DFT results

When potassium triniobate (space group P2₁/m) (start: r²SCAN) is calculated with G₀W₀@r2SCAN, the least direct gap by G0W0 from r2SCAN is 5.55 eV and the excess of the least direct gap over the band gap by G0W0 from r2SCAN is 0.08 eV. We ran r2SCAN+rVV10 on vanadium(III) oxide chloride (space group Pmmn) and found that its barrier to sliding is 4.26 meV/Å². When GaSiSe (space group R3̄m) is calculated with evGW0, the calculated band gap is 2.07 eV. When a V_Ba× center in Ba₂AgCd (space group Amm2) is calculated with r2SCAN, the change of the net moment by a vacancy is 0.27 μB. When BiTeSe₃ (space group P1) is calculated with r2SCAN+rVV10, the bulk modulus is 21 GPa. When yttrium digermanate (space group P4₁2₁2) (carriers: electrons) is calculated with HSE06 with spin-orbit coupling where it matters, over all directions, the mean electron mass is 0.47 electron masses. We ran r2SCAN on ScNi₃As₂ (space group C2/m) and found that its volume is 13.9 Å³ per atom. When V₇Sn (space group I4/mmm) is calculated with PBEsol, the net moment is 0.00 μB per atom. We ran r2SCAN on Mg₃CdS₄ (space group P4̄3m) and found that its volume is 23.3 Å³ per atom. We ran r2SCAN+rVV10 on Na₂HfSi₂O₇ (space group P1̄) and found that its density is 4.49 g/cm³, its energy above competing phases is -14 meV/atom and its cohesive energy is 6.28 eV/atom. When InAsSe (space group Pm) is calculated with G₀W₀@r2SCAN (with r2SCAN's spin-orbit coupling added), the calculated least direct gap by G0W0 with spin-orbit coupling is 1.80 eV and the calculated excess of the least direct gap over the band gap by G0W0 with spin-orbit coupling is 0.03 eV. We ran r2SCAN+rVV10 on Na3BS3 (space group C2/c) and found that its volume is 20.0 Å³ per atom. Experimentally, it has a volume of 20.90 Å³/atom (diffraction). We ran r2SCAN on VMo₇ (space group P4/mmm) and found that its density is 9.78 g/cm³, its energy above competing phases is 1 meV/atom, its cohesive energy is 5.55 eV/atom and its states at Fermi level is 0.48 per eV per atom. We ran the study of doping limits (r2SCAN, against HSE06's band edges) on boron subphosphide (space group R3̄m) and found that its p-type doping limit above the valence-band top is -0.86 eV and its n-type doping limit below the conduction-band bottom is 0.05 eV. We ran the study of a defect (r2SCAN, against HSE06's band edges) on Se on Zr's site in Er4Zr3O12 (space group P-1) and found that its defect's formation energy in mid-gap, under the growth that favours it is 1.16 eV. We ran r2SCAN on Ta₂Sb₄O₁₁ (space group P1̄) and found that its net moment is 0.00 μB per atom. We ran HSE06 on barium zinc oxysulfide (space group Cmcm) and found that its calculated least direct gap is 3.69 eV and its calculated band gap with spin-orbit coupling is 3.40 eV. When it is measured, the band gap is 3.9 eV (powder, diffuse reflectance). When Fe₃CoAl₄ (space group I4/mmm) is calculated with r2SCAN, the energy of formation is -0.26 eV per atom. We ran r2SCAN+U on Ni₃Mo₂O₈(SeO₃) (space group P1̄) (remark: the magnetic order is undecided) and found that its largest atomic moment is 1.69 μB, its magnetisation is 0.35 T and its lead of parallel spins over the best other order is -1 meV per magnetic atom. We ran r2SCAN on the (110) surface of CdAl2Se4 (space group Fd-3m) (remark: may be polar) and found that its surface energy is 0.48 J/m². We ran r2SCAN on Ti₄NbC₄ (space group C2/m) and found that its shear modulus is 160 GPa and its Young's modulus is 385 GPa. When Pb₁₆Zr₁₅MoO₄₈ (space group P1) is calculated with r2SCAN (remark: the magnetic order is undecided), the largest atomic moment is 0.99 μB, the magnetisation is 0.02 T and the lead of parallel spins over the best other order is 0.0 meV per magnetic atom. When La4GeTe3 (space group Cmmm) (face: (0 1 0)) is calculated with r2SCAN+rVV10, the surface energy of the lowest termination of (010) is 0.53 J/m² and the work function of the lowest termination of (010) is 2.84 eV. When TlCuTe (space group P4/nmm) is calculated with r2SCAN+rVV10, the energy of formation is -0.15 eV per atom. We ran the study of a defect (r2SCAN, against HSE06's band edges, with one trapped carrier's self-interaction removed) on a Sr_La center in La₂O₂(O₂) (space group C2/m) and found that its defect's formation energy in mid-gap, under the growth that favours it is -0.87 eV and its defect's formation energy in mid-gap on its cheapest site, under the growth that favours it is -0.87 eV. We ran LDA on Ta₂Ge (space group Pnma) and found that its energy of formation is -0.38 eV per atom. We ran r2SCAN on Zr₄CO (space group Pnc2) and found that its density is 6.61 g/cm³, its energy above competing phases is 70 meV/atom, its cohesive energy is 6.84 eV/atom and its states at Fermi level is 0.66 per eV per atom. We ran r2SCAN on the (101̄) face of Ca₃HfSi₂O₉ (space group P2₁/c) and found that its surface energy is 1.13 J/m². When ZnMnO₃ (space group R3c) is calculated with r2SCAN, the largest atomic moment is 2.47 μB, the magnetisation is 0.00 T and the lead of parallel spins over the best other order is -5 meV per magnetic atom. When KCuTiTe3 (space group Cmcm) is calculated with r2SCAN+rVV10, the largest atomic moment is 0.22 μB, the magnetisation is 0.00 T, the size of the spin polarisation at Fermi level is 0.00 % and the lead of parallel spins over the best other order is -4 meV per magnetic atom. We ran r2SCAN on Sc6FeSb2 (space group P-62m) and found that its shear modulus is 45 GPa and its Young's modulus is 113 GPa. When GdMg₂Ru (space group Cmcm) is calculated with r2SCAN, the shear modulus is 29 GPa and the Young's modulus is 76 GPa.